Calculations on tetragonal ordered Mg0.6Hg0.4Se (space group I-4m2) with r²SCANh yield a V/N of 27.4 A^3/atom.

Calculations on triclinic Al2Zn3Ag4 (space group P-1) with r2SCAN yield a K_0 of 105 GPa.

Calculations on double perovskite strontium aluminum tantalate with Boltzmann equation in r²SCAN yield a coherence fraction κ_C/(κ_P + κ_C) at 300 K from r2SCAN BTE calculations of 7.48 %, a ratio of maximum to minimum directional lattice thermal conductivity at 300 K from the Boltzmann transport equation with the r2SCAN functional of 1.00, a lowest directional κ_L at 300 K (r2SCAN, phonon BTE) of 9.20 W/m-K, a mean fractional phonon linewidth ⟨Γ/ω⟩ at T = 300 K from r²SCAN of 1.9 % and an average lattice thermal conductivity at 300 K from the Boltzmann transport equation with r2SCAN of 9.20 W/m-K.

With Boltzmann equation in r²SCAN+rVV10, we obtain for rhombohedral CrSiS3 (space group R-3) (remark: without scattering by spins) a r2SCAN+rVV10 anisotropy ratio (max/min) of the lattice thermal conductivity at 300 K of 16.0, a lowest directional κ_L at 300 K (r2SCAN, phonon BTE) of 2.96 W/m-K and an average lattice thermal conductivity at 300 K from the Boltzmann transport equation with r2SCAN of 32.47 W/m-K.

Calculations on hexagonal SnZnSm (space group P6_3/mmc) with r2SCAN yield a K_0 of 69 GPa.

With r2SCAN, we obtain for the (103) surface of tetragonal NiZr2 (space group I4/mmm) a WF of 3.92 eV.

Calculations on DyAl2Ge2 (space group P-3m1) with r²SCAN, for the best-conducting or the mean polarisation (remark: above a zero of ε1 at 1.40 eV that is too damped to count) yield an energy of the first plasmon for the polarisation of highest conductivity or averaged over polarisations of 15.50 eV.

With r2SCAN, we obtain for the (1-20) surface of triclinic ZrBiO4 (space group P-1) a specific surface energy of 0.86 J m-2.

With r2SCAN, we obtain for rhombohedral La2C (space group R-3m) a net magnetization of 0.00 Bohr magnetons per atom.

Experimentally, CdCN2 (R-3m) has a volume of 13.10 Å³/atom (diffraction). With HSEsol, we obtain for rhombohedral cadmium cyanamide (space group R-3m) a V/N of 12.9 A^3/atom.

Calculations on tetragonal Cs2KTaO8 (space group I-42m) with at 1064 nm, r²SCAN carried to HSE06's gap by Miller's rule yield a largest second-harmonic d coefficient for all-parallel polarisations at a fundamental wavelength of 1064 nm of 0.66 pm/V, a d_powder(1064 nm) of 0.48 pm/V and a squared phase-matched non-linear coefficient over refractive index cubed at 1064 nm of 0.00 pm²/V².

Calculations on tetragonal Tl2AuLi3 (space group P4/mmm) with r2SCAN yield a K_0 of 38 GPa.

With r2SCAN, we obtain for orthorhombic calcium plumbate (space group Pbam) a shear modulus G of 59 GPa and a Young's modulus of 152 GPa.

Calculations on GaCrO3 (space group C2/c) with r²SCAN+U with the gap of HSE06, with independent particles yield an extinction coefficient κ of the film at a wavelength of 248 nm of 0.10 and a film refractive index at 248 nm of 2.35.

Calculations on the (201) surface of orthorhombic AlPtCa (space group Pnma) with r2SCAN yield a specific surface energy of 1.08 J m-2.

Calculations on MgHg2Te3 (space group Cc) with r2SCAN yield an EPC constant λ at a p-type doping level of 0.1 holes/atom (r2SCAN) of 0.34, a r2SCAN ω_ln for hole doping of 0.1 per atom of 4.9 meV, a r2SCAN-based critical temperature for superconductivity in anisotropic theory under p-type doping of 0.1 holes per atom of 0.0 K and a r2SCAN superconducting transition temperature at a doping of 0.1 holes per atom of 0.0 K.

With r2SCAN, we obtain for Mg4ZnSe5 (space group Cmc21) a mass density of 3.63 g cm⁻³, an energy above the lowest-energy combination of other phases of 7 meV atom⁻¹ and an E_coh per atom of 3.44 eV/atom.

With r2SCAN, we obtain for tetragonal Ru3Nb2Ca (space group P4/mmm) a net magnetization of 0.00 Bohr magnetons per atom.

With derived from AMSET without the carriers' screening of phonons (r²SCAN's bands fitted to HSE06's, with spin-orbit coupling), and from the phonons' Boltzmann equation (r²SCAN+rVV10), we obtain for triclinic TeSe3O (space group P1) a peak p-type ZT at 900 K with the lattice thermal conductivity scaled from 300 K of 0.7.

With r2SCAN, we obtain for Ti3ON3 (space group I-43m) a r2SCAN Fermi-surface spread of the superconducting gap Δ_k, including any spin-orbit correction of 20 %, a r2SCAN London penetration depth λ_L in the clean limit, including any SOC correction of 119 nm, a r2SCAN superconducting coherence length in the clean limit, including any spin-orbit correction of 63 nm, a r2SCAN λ⟨ω²⟩ with spin-orbit correction where applied of 1044 meV² and a logarithmically averaged phonon energy ħω_log of 33.6 meV.

Calculations on tetragonal lithium indium oxide (space group I4_1/amd) with r2SCAN yield a calculated Kane energy at the minimum direct band gap of 3.90 eV.

Calculations on Mg4AuHg (space group Pmc21) with r²SCAN, for the best-conducting or the mean polarisation yield an energy of the first plasmon for the polarisation of highest conductivity or averaged over polarisations of 10.40 eV.

Calculations on the (021) surface of orthorhombic Mg5Y3 (space group Cmmm) with r2SCAN yield a specific surface energy of 1.01 J m-2.

Calculations on cubic Pd6TiLi (space group Fm-3m) with r2SCAN yield a net magnetization of 0.00 Bohr magnetons per atom.